First-principles data

1. PbSnO3 (R3c): GGA-PBEsol volume 13.6 A^3/atom [measured: PbSnO3 (Fd-3m): volume = 15.39 Å³/atom (diffraction)]
2. YTiCu5Pd (Pmm2): GGA-PBEsol volume 14.4 A^3/atom
3. Rb2CdO2 (Pbcn): PET-OMat-S (machine-learned potential) volume 22.3 A^3/atom
4. SrCa2Ga (P4/mmm): PET-OMat-S (machine-learned potential) volume 35.9 A^3/atom
5. Ir3WO8 (Immm): PET-OMat-S (machine-learned potential) volume 11.2 A^3/atom
6. WAl2 (Fmmm): r²SCAN volume 15.2 A^3/atom
7. CoSn4 (P4/nbm): r²SCAN volume 22.3 A^3/atom
8. TaV5 (P2/m): GGA-PBEsol volume 13.8 A^3/atom
9. In3Au2Sb2P3 (Cm): GGA-PBEsol volume 21.4 A^3/atom
10. KTlHgSnTe4 (I222): r2SCAN0 volume 33.8 A^3/atom
11. AlTe (Fm-3m): GGA-PBEsol volume 24.2 A^3/atom
12. HfPdGa2 (Pnma): r²SCAN volume 16.4 A^3/atom
13. Ta2Nb2HfC5 (C2/m): GGA-PBEsol volume 11.2 A^3/atom
14. BaSrCdAs2 (Cmc21): r2SCAN+D4 volume 30.3 A^3/atom
15. La4SnPb3O4 (I4mm): rev-vdW-DF2 volume 23.8 A^3/atom
16. ZrSn2S4Se2 (C2/m): r2SCAN+rVV10 volume 24.3 A^3/atom
17. spinel CdIn2O4 (Fd-3m): SCAN+rVV10 volume 13.9 A^3/atom [measured: volume = 13.75 Å³/atom (diffraction)]
18. TaRuCu2 (I4/mmm): r2SCAN+SOC volume 13.5 A^3/atom
19. Y3Sc2 (R-3m): PET-OMat-S (machine-learned potential) volume 29.2 A^3/atom
20. Pd7PtSn (Fmm2): GGA-PBEsol volume 15.1 A^3/atom
21. Y6MoSb2 (P-62m): PET-MAD-S 1.6 (machine-learned potential) volume 28.1 A^3/atom
22. TaRhNi4 (F-43m): rMS-RPBEl volume 11.9 A^3/atom
23. InGaPSb (P3m1): GGA-PBEsol volume 27.0 A^3/atom
24. VMoN (P4/nmm): GGA-PBEsol volume 10.8 A^3/atom
25. Mg2AgPd3Al4 (P1): MACE-MPA-0 (machine-learned potential) volume 16.8 A^3/atom
26. BeHg3S2Te2 (Cm): HSE volume 27.2 A^3/atom
27. PtCd2Ag2 (Cm): PET-OMat-S (machine-learned potential) volume 18.4 A^3/atom
28. In3Al2Ga2P2As5 (Cm): HSE volume 24.4 A^3/atom
29. CsVAs2S7 (C2): GGA-PBEsol volume 26.5 A^3/atom
30. Ba4Sr2N3H3 (C2/m): GGA-PBEsol volume 20.8 A^3/atom
31. NbCr (Pm-3m): GGA-PBEsol volume 14.3 A^3/atom
32. V2MoAu (P4/nmm): GGA-PBEsol volume 14.5 A^3/atom